DFT results

compound & space group & functional & cell volume per atom [Å3/atom] & experiment \\
\hline
monoclinic Cs$_{2}$RbKCd$_{4}$Sb$_{4}$ & C2/m & GGA-PBEsol & 37.1 & - \\
tetragonal Cd$_{3}$Zn$_{2}$SeTe$_{4}$ & I$\bar{4}$m2 & r2SCAN meta-GGA & 31.1 & - \\
Zr3FeN & Cmcm & PET-OMat-S (machine-learned potential) & 16.2 & - \\
Sr5N2S2 & C2/m & HSE06 hybrid DFT & 25.1 & - \\
hexagonal HfZrAl & P6$_{3}$/mmc & revTPSS & 19.8 & - \\
rhombohedral hafnium diselenide & R$\bar{3}$m & HSE06+D3(BJ) & 24.1 & - \\
IrRh4Al5 & P4/mmm & r2SCAN meta-GGA & 13.2 & - \\
orthorhombic CoTeI & Pmmn & rVV10 & 27.0 & - \\
InAu2Bi & Pmma & GGA-PBEsol & 23.7 & - \\
triclinic Al$_{4}$GaN$_{3}$As$_{2}$ & P1 & GGA-PBEsol & 14.5 & - \\
orthorhombic MoIr & Pmma & GGA-PBEsol & 14.6 & - \\
tetragonal Ba$_{4}$Rh$_{2}$AgAuN$_{2}$ & I4/mmm & mBEEF & 25.4 & - \\
Ca2Pd3Pt3Al4 & Cmmm & HSE06 hybrid DFT & 17.7 & - \\
Ca2ZnN2 & I4/mmm & r2SCAN meta-GGA & 16.1 & volume 16.26 Å³/atom (diffraction) \\
monoclinic TlNbOBr$_{4}$ & C2 & rev-vdW-DF2 & 27.2 & - \\
monoclinic MgHgCd$_{6}$S$_{4}$Se$_{4}$ & Pm & r2SCAN meta-GGA & 26.9 & - \\
tetragonal strontia & P4$_{2}$/mnm & optPBE-vdW & 23.1 & SrO (Fm-3m): volume 17.18 Å³/atom (diffraction) \\
orthorhombic CaY$_{2}$Se$_{4}$ & Imma & r2SCAN+rVV10 & 27.9 & - \\
monoclinic AlInGaTe$_{3}$ & C2/m & GGA-PBEsol & 26.0 & - \\
monoclinic Sc$_{5}$SiSeS$_{3}$ & Cm & PET-MAD-S 1.6 (machine-learned potential) & 18.9 & - \\
hexagonal MgPd$_{3}$Au$_{3}$ & P6$_{3}$/m & GGA-PBEsol & 15.9 & - \\
cubic Sr$_{2}$UNiO$_{6}$ & Fm$\bar{3}$m & r2SCAN meta-GGA & 13.6 & - \\
monoclinic Sc$_{4}$CuSeS$_{2}$ & P2/m & MACE-MPA-0 (machine-learned potential) & 18.6 & - \\
tetragonal In$_{2}$GaP$_{2}$Sb & I$\bar{4}$m2 & r2SCAN+rVV10 & 26.3 & - \\